Calculated properties

1. In9Al2GaTe3Se9 (space group P31m, no. 157), +2% biaxial strain parallel to (0001), zero out-of-plane strain: MACE-MPA-0+D3(BJ) (machine-learned potential) E(ε) − E(0) 6.329 meV/atom, average in-plane normal stress (+ tensile, − compressive) 1.587 GPa
2. ordered Sc0.5In0.5N (space group R-3m, no. 166), at p = 4 GPa: MACE-MPA-0 (machine-learned potential) V/N 11.9 Å³ per atom
3. scandium indium aluminum nitride (Sc4InAlN6) (space group C2/m, no. 12), +2% strain along the [001] axis, no transverse cell relaxation: PBE (remark: without LO-TO splitting) highest phonon wavenumber at q = 0 (without LO–TO splitting) 644 1/cm
4. Au-Pb-Sn compound AuPb2Sn2 (space group Aea2, no. 41): PBE a-axis length 6.942 Å, cell parameter along the b axis 6.821 Å, unit-cell parameter c 11.97 Å, ρ 9.948 g/cm3, mean distance to the closest neighbouring atom 2.945 Å
5. ordered Cd0.5Zn0.5Te (space group P3m1, no. 156), (0001) plane strained biaxially by +2%: HSE06@PBE calculated E_gap 1.42 eV
6. ordered W0.5Mo0.5O3 (space group P21, no. 4), +3% uniaxial deformation along [100]: PBE (remark: doubtful) electron effective mass 0.42 m₀
7. Li4MnF7 (space group F-43m): r2SCAN (remark: doubtful: it includes the strain energy of another functional's geometry) E_f -2.96 eV atom⁻¹
8. lanthanum tantalum niobium oxide (La2TaNbO8) (space group P2, no. 3), +0.5% uniaxial deformation along [001]: PBEsol electron effective mass 2.29 m₀
9. zincblende AlSb: PET-OMat-S (machine-learned potential) V/N 30.2 Å³ per atom; vs experimental value: volume 28.86 Å³/atom (diffraction)
10. GaInAl2O6 (space group P-3m1): PBEsol hole conductivity effective mass (directional harmonic mean) 1.448 m₀, Hill shear modulus 94.65 GPa, E_Hill 246.1 GPa, elastic constant C11 319.8 GPa, elastic constant C12 175.6 GPa
11. Ga4Al3As6Sb (space group I-4m2, no. 119): PBEsol a-axis length 4.059 Å, unit-cell parameter c 40.19 Å, ρ 4.669 g/cm3, mean distance to the closest neighbouring atom 2.476 Å
12. Hf2NTe (space group Pmm2, no. 25): MACE-MPA-0 (machine-learned potential) (remark: doubtful: it relaxed to a cell whose proportions differ from the given one's by over 8%) bulk modulus B 132 GPa
13. Co-In-Bi compound Co4InBi (space group P-6m2, no. 187): SCAN (remark: doubtful: it includes the strain energy of another functional's geometry) E_f 0.52 eV atom⁻¹
14. NiAs-type MoN: PET-OMat-S (machine-learned potential) E_f -0.49 eV atom⁻¹; vs experimental value: MoN (phase not stated): formation enthalpy -17 kcal/mol
15. calcium titanium tin oxide (CaTi2SnO6) (space group P4/mmm, no. 123), fixed PbTi2SnO6 cell: MACE-MPA-0+D3(BJ) (machine-learned potential) lowest q = 0 optical phonon frequency ν_opt (minus sign if imaginary) -178.9 1/cm
16. titanium mercury nitride (Ti2HgN2) (space group P4mm, no. 99): LDA density of states within about 0.2 eV of the Fermi energy 0.442 states/eV per atom
17. ZrHf2TaSi8 (space group C222): PBE density of states within about 0.4 eV of the Fermi energy 0.267 states/eV per atom
18. Ta3CN2 (space group Pmm2, no. 25), -2.4% uniaxial deformation along [100]: PBEsol V/N 11.3 Å³ per atom
19. Rb2AgInBr6 (space group Fm-3m), on the lattice of Cs2AgInBr6: PBEsol mean distance to the closest neighbouring atom 2.934 Å, mean Rb-site bond distance (CN = 12) 3.860 Å
20. Al3As2Sb (space group I-4m2, no. 119), +1.5% uniaxial deformation along [001]: MACE-MPA-0 (machine-learned potential) V/N 25.3 Å³ per atom
21. lanthanum yttrium aluminum oxide (LaYAl2O6) (space group I-42m, no. 121), -1.5% uniaxial deformation along [001]: PBEsol average strain perpendicular to the loading direction 0.482 %
22. barium strontium zirconium oxide (Ba4SrZr5O15) (space group Cmmm, no. 65), (001) plane strained biaxially by +0.75%: PBE (remark: doubtful) hole conductivity effective mass (directional harmonic mean) 1.301 m₀
23. Pb3TeO6 (space group P21/m, no. 11): r²SCAN+rVV10 (remark: doubtful: it includes the strain energy of another functional's geometry) E_f -1.25 eV atom⁻¹
24. Sr6N2BiSb (space group Fm-3m, no. 225): PBE bulk modulus B 45 GPa
25. sodium copper iodide (NaCuI2) (space group R-3m, no. 166): PBEsol electron effective mass 0.39 m₀
26. Zn4SSe2Te (space group P3m1), +0.8% biaxial strain in the (0001) plane: revPBE calculated direct band gap 0.522 eV
27. MnP-type PtSi, (001) plane strained biaxially by +1.5%: PBE a-axis length 5.742 Å, cell parameter along the b axis 3.690 Å, unit-cell parameter c 5.898 Å, ρ 11.86 g/cm3, mean distance to the closest neighbouring atom 2.440 Å, shortest Si nearest-neighbour distance 2.440 Å; vs experimental value: PtSi (Pnma): a = 5.595, b = 3.603, c = 5.932 Å (diffraction, on the paper's own axes); unstrained PtSi (orthorhombic, Pnma): density 12.4 g/cm³ (298 K)
28. TiNbSi2 (space group Immm), -1.2% uniaxial strain along [010]: PBEsol a-axis length 3.544 Å, cell parameter along the b axis 4.425 Å, unit-cell parameter c 7.531 Å, ρ 5.539 g/cm3, mean distance to the closest neighbouring atom 2.574 Å, shortest Nb nearest-neighbour distance 2.608 Å
29. L12 Ni3Ge: PBEsol V/N 10.9 Å³ per atom
30. ordered InSb0.25As0.75 (space group P-43m, no. 215), (001) plane strained biaxially by +1%: MACE-MPA-0 (machine-learned potential) V/N 31.5 Å³ per atom
31. beta-CoAl: rev-vdW-DF2 E_f -0.63 eV atom⁻¹; vs experimental value: formation enthalpy -110 kJ/mol, or -0.56 eV/atom
32. iron silicide (FeSi) (space group P213, no. 198), fixed OsSi cell: rSCAN calculated E_gap 0.00 eV; vs experimental value: unstrained FeSi (B20 cubic chiral, P213): band gap 0.06 eV (single crystal, electrical resistivity)